Computed values

When the (001) surface of ZnPt (P213) (4.9 Å film) is calculated with PBEsol, the computed band gap is 0.00 eV.

We ran PBE on ordered AlP0.5Sb0.5 (P3m1, #156) and found that its computed band gap is 0.28 eV.

When K2Se3 (Cmc21, #36) is calculated with PBE, the computed band gap is 0.64 eV.

As measured, NNbO (P21/c) has an optical gap of 2.1 eV (at an unstated temperature, on a film). We ran HSE06@PBE on beta-NNbO (010) (10.0 Å thick layer) and found that its computed band gap is 1.91 eV.

When SSe2Zn3 (R3, #146) is calculated with PBEsol, the computed band gap is 1.44 eV.

As measured, ZnS (F-43m) has a band gap of 3.7 eV (zinc blende). We ran HSE06 on zinc-blende ZnS (F-43m) and found that its computed band gap is 3.49 eV.

We ran PBE on AsINi2 (11-20) (P-6m2, #187) (7.5 Å thick layer) and found that its computed band gap is 0.00 eV.

Experimentally, bulk CsI3 (Pnma) has a band gap of 1.79 eV (single crystal). We ran PBE on CsI3 (001) (Pnma, #62) (5.2 Å thick layer) and found that its computed band gap is 2.06 eV.

We ran PBE0@PBE on ordered Zn0.5Cd0.5Te (110) (I-42d, #122) (6.7 Å thick layer) and found that its computed band gap is 3.00 eV.

When CGe2O2 (I-4m2, #119) is calculated with SCAN, the computed band gap is 1.90 eV.

Experimentally, bulk O2Zr (phase not stated) has a band gap of 5.8 eV. When rutile-type O2Zr (001) (8.1 Å thick layer) is calculated with PBE, the computed band gap is 2.97 eV.

In the lab, bulk CuInSe2 (chalcopyrite, I-42d) shows a band gap of 1.05 eV. We ran PBEsol on α-CuInSe2 (110) (8.2 Å thick layer) and found that its computed band gap is 0.66 eV.

When PbCdSSe (R3m) is calculated with r2SCAN, the computed band gap is 1.61 eV.

We ran HSEsol on ordered PbTe0.5S0.5 (P4/mmm, #123) and found that its computed band gap is 0.42 eV.

When ordered TlInI0.25Cl0.75Br (I4mm, #107) is calculated with PBE0@PBE, the computed band gap is 2.94 eV.

When Cd3Hg2STe4 (Cm) is calculated with PBEsol, the computed band gap is 0.00 eV.